formula & symmetry & case & theory & remark & theoretical minimum direct energy gap [eV] & measured \\
\hline
Zr₃SiO₈ & P2/m, #10 & - & DFT-PBEsol & - & 2.638 & - \\
SrCu₂Al₂O₆ & I4/mcm, #140 & - & PBEsol0 & - & 1.510 & - \\
aluminum thiophosphate & P4̄2c, #112 & - & GW (G0W0@PBE) & - & 4.454 & - \\
magnesium hexafluorozirconate & Fm3̄m, #225 & at 5 GPa & PW91 & - & 6.997 & - \\
Sr₂PbSnO₆ & I4/m, #87 & - & B3LYP & - & 2.163 & - \\
zinc metasilicate & Ibam, #72 & +1.5% uniaxial strain along [100] & HSE06@PBE & - & 5.617 & - \\
SnSb₂S₂Te₂ & R3m, #160 & +2.4% biaxial strain in the (0001) plane & DFT-HSE06 & doubtful: the step to a band edge, which was taken from another method's bands, may not hold here & 0.308 & - \\
Mg₃S₂Se & P31m, #157 & - & DFT-PBEsol & - & 3.001 & - \\
BaSn₃O₄ & - & freestanding sheet, on the lattice of PbSn3O4 & PBE+D3 & doubtful & 2.336 & - \\
La₄LuSc₃O₁₂ & P1̄, #2 & +3% shear strain between [010] and [100] & PBE0 & - & 6.619 & - \\
WMoS₂Se₂ & P6̄m2, #187 & +3% biaxial strain in the (0001) plane & DFT-PBEsol & doubtful: the gap is so narrow that the bands may be crossed or inverted & 0.336 & WMoS2Se2 (alloy, P63/mmc): optical gap 1.74 eV (nanostructure, UV-Vis absorbance) \\
Cd₅S₃Se₂ & R3m, #160 & - & mBJ & - & 2.121 & - \\